stumpflite (PtSb) by r²SCAN -> formation energy -0.43 eV per atom; vs lab value: formation enthalpy = -105 kJ/mol, or -0.545 eV/atom (298.15 K, direct synthesis calorimetry)
BaLu2O4 in Pnma, orthorhombic, interstitial barium by r²SCAN with HSE06 band edges (remark: further charges may be stable) -> unpaired electrons (charge +2) 0.00, unpaired electrons (charge +1) 1